antiferrodistortive TiSrO3, shear strain of +3.6% between the [110] and [001] directions by N12 -> theoretical E_gap 1.8 eV [experiment: TiSrO3 (perovskite, I4/mcm): band gap 3.25 eV (single crystal, 8 K, time-gated photoluminescence)]
SC16 AlAs by M06-SX -> theoretical E_gap 1.2 eV [experiment: AlAs (F-43m): band gap 2.16 eV (298 K)]
intermetallic GaSn [C2/m, #12] by HSE06 (remark: doubtful: it relaxed to a cell whose proportions differ from the given one's by over 8%) -> theoretical E_gap 0.0 eV
hexagonal GaTe by PBE0 -> theoretical E_gap 1.7 eV [experiment: GaTe (P63/mmc): smallest direct gap 1.45 eV (film, optical transmission)]
molybdenum sulfide MoS3 [P63, #173] by DD-RSH-CAM -> theoretical E_gap 0.7 eV
Cr3WSb8 [P422], -1.2% biaxial strain in the (110) plane by PBEsol+DMFT -> theoretical E_gap 0.0 eV
rutile IrO2, shear strain of +2.25% between the [100] and [001] directions by r²SCAN+D3(BJ)-ATM -> theoretical E_gap 0.0 eV [experiment: unstrained IrO2 (rutile, P42/mnm): band gap 0 eV (metallic, no gap)]
intermetallic Mg4CuGa [I422, #97], (100) in-plane biaxial strain of +3%, no out-of-plane cell relaxation by r²SCAN+SOC -> theoretical E_gap 0.0 eV